Simulation summary

tetragonal Ru3Ga(100) (I4/mmm) (film thickness 7.4 Å) was studied in rev-vdW-DF2, where its calculated band gap equals 0.00 eV.

rhombohedral MgSiN2(10-10) (R-3m) (film thickness 4.1 Å) was studied in PBEsol, where its calculated band gap equals 0.00 eV. In experiments on bulk MgSiN2 (wurtzite-type superstructure, orthorhombic, Pna21), the band gap is 5.6 eV (powder, X-ray absorption and emission spectroscopy).

Within PBEsol, the (11-20) surface of MgPbSSe (R3m) (6.1 Å film) is found to have a calculated band gap of 0.69 eV.

HfZrSn2S8 (C2/m) was studied in PBE, where its calculated band gap equals 0.37 eV.

Within LDA, a (0001) surface slab of TaGe2 (roughly 9 Å in thickness, outermost Ge sites occupied by As) is found to have a calculated band gap of 0.00 eV.

Within WC, rocksalt BaSe(001) (Fm-3m) (film thickness 6.6 Å) is found to have a calculated band gap of 2.09 eV. As measured, bulk BaSe (Fm-3m) has a band gap of 3.7 eV.

A free-standing 2D crystal of monoclinic ordered ZrS0.5Se1.5 (Cm) (2-layer stack) was studied in PBE0@PBE, where its calculated band gap equals 2.07 eV.

Within HSE06@PBE, the (11-20) surface of InGaP2 (P3m1) (8.1 Å film) is found to have a calculated band gap of 2.32 eV. Measurements on InGaP2 (phase not stated) find a band gap of 1.83 eV (p-type layer in tandem cell).